When SnHfS4 (P-3m1) (under biaxial strain of +2.4% in the (0001) plane) is calculated with vdW-DF-cx, the computed lowest direct band-gap energy E_dir is 1.581 eV.

Measurements on unstrained Li3PO4 (γ, Pnma) find a band gap of 8.0 eV (single crystal). When Li3PO4 (Pmn21) (on the lattice of Li3VO4) is calculated with PBEsol+D3(BJ), the computed lowest direct band-gap energy E_dir is 5.580 eV.

When SrZrO3 (Pnma) (-2% uniaxial strain along [010]) is calculated with PBE0@PBE, the computed lowest direct band-gap energy E_dir is 6.447 eV.

We ran HSE06 on ordered In0.2Ga0.4Al0.4P (Imm2) (under biaxial strain of -3.6% in the (010) plane) and found that its computed lowest direct band-gap energy E_dir is 1.528 eV.

When ordered CuIn0.5Al0.5O2 (P-3m1) is calculated with HSE06, the computed lowest direct band-gap energy E_dir is 2.800 eV.

When MoSeTe (P-3m1) (under biaxial strain of +3% in the (0001) plane) is calculated with HSE06@PBE, the computed lowest direct band-gap energy E_dir is 1.541 eV.

We ran PBE0@PBE on Ba3Sn2 (P43212) (+1% uniaxial strain along [001], other dimensions held) and found that its computed lowest direct band-gap energy E_dir is 1.619 eV.

We ran rSCAN on LaCsCl4 (R-3m) (under 4.5 GPa pressure) and found that its computed lowest direct band-gap energy E_dir is 4.909 eV.

When ordered NaAl0.5In0.5Si2O6 (C2) (under biaxial strain of +2.4% in the (001) plane) is calculated with PBE, the computed lowest direct band-gap energy E_dir is 4.109 eV.

When unstrained ZnO (hexagonal, P63mc) is measured, the band gap is 3.3 eV. When wurtzite ZnO (uniaxially strained by -0.75% along [11-20]) is calculated with HSE06@PBE, the computed lowest direct band-gap energy E_dir is 2.567 eV.

When YGaAl2N4 (C2/m) (-0.5% uniaxial strain along [100]) is calculated with HSE06@PBE, the computed lowest direct band-gap energy E_dir is 3.215 eV.

We ran r²SCANh on ordered Sn0.5Si0.5O2 (Cmmm) and found that its computed lowest direct band-gap energy E_dir is 3.817 eV.

When CdZnS2 (P-4m2) (+2% uniaxial strain along [110], other dimensions held) is calculated with PBEsol, the computed lowest direct band-gap energy E_dir is 1.497 eV.

We ran PBE+D3(BJ) on Mg3Zn2O5 (C2/m) (+1.6% biaxial strain in the (001) plane) and found that its computed lowest direct band-gap energy E_dir is 2.714 eV.

When Ca5As3H (P63/mcm) is calculated with B3LYP, the computed lowest direct band-gap energy E_dir is 1.655 eV.

When MgZnSe2 (Cmmm) is calculated with PBE+D3, the computed lowest direct band-gap energy E_dir is 1.710 eV.

We ran HSE06@PBE on Li3AgH8N4 (I-4) and found that its computed lowest direct band-gap energy E_dir is 3.557 eV.

When Ti2PbBaO6 (Fm-3m) is calculated with PBE, the computed lowest direct band-gap energy E_dir is 1.889 eV.

When SiGe9 (R3m) is calculated with HSE06 (remark: doubtful: the step to a band edge, which was taken from another method's bands, may not hold here), the computed lowest direct band-gap energy E_dir is 1.061 eV.

When ordered CuIn0.5Ga0.5O2 (P-3m1) (under 12 GPa pressure) is calculated with GW (G0W0@PBE), the computed lowest direct band-gap energy E_dir is 2.545 eV.

When ordered AlAs0.25P0.75 (P-43m) is calculated with r2SCAN, the computed lowest direct band-gap energy E_dir is 1.620 eV.

When ordered In0.75Ga0.25Se0.75S0.25 (P3m1) is calculated with PBE+D3(BJ), the computed lowest direct band-gap energy E_dir is 0.458 eV.

When InI (P63/mmc) is calculated with PBE0, the computed lowest direct band-gap energy E_dir is 3.383 eV.

When PbLi8O6 (R-3) is calculated with WC, the computed lowest direct band-gap energy E_dir is 2.363 eV.

In experiments on W0.5Mo0.5SSe (alloy, P63/mmc), the optical gap is 1.74 eV (nanostructure, UV-Vis absorbance). We ran PBEsol on ordered W0.5Mo0.5SSe (P-6m2) (under biaxial strain of +1.5% in the (0001) plane) and found that its computed lowest direct band-gap energy E_dir is 0.522 eV.

In experiments on Ga0.25Al0.75N (alloy, wurtzite, P63mc), the band gap is 5.25 eV (film, 300 K, deep-UV photoluminescence). When ordered Ga0.25Al0.75N (P-43m) is calculated with GW (G0W0@PBE), the computed lowest direct band-gap energy E_dir is 4.723 eV.

We ran HSE06 on ordered Ba0.5Ca0.5HfO3 (P4/mmm) and found that its computed lowest direct band-gap energy E_dir is 5.572 eV.

In the lab, unstrained AlAs (F-43m) shows a smallest direct gap of 2.9 eV (300 K). We ran GW (G0W0@PBE) on wurtzite AlAs (P6_3mc) (under biaxial strain of +3.6% in the (10-10) plane) and found that its computed lowest direct band-gap energy E_dir is 1.884 eV.

When HfSiO4 (P2) is calculated with revTPSS, the computed lowest direct band-gap energy E_dir is 5.083 eV.

When sinoite (Si2N2O) (ε = +2.4% along [100], all other strain components zero) is calculated with PBEsol, the computed lowest direct band-gap energy E_dir is 4.929 eV.

We ran HSE06 on ordered Cd2Ge0.5Si0.5O4 (I-4) and found that its computed lowest direct band-gap energy E_dir is 2.923 eV.

When ordered Mg0.5Cd0.5SnO3 (R3) (under biaxial strain of -0.75% in the (11-20) plane) is calculated with PBE, the computed lowest direct band-gap energy E_dir is 1.721 eV.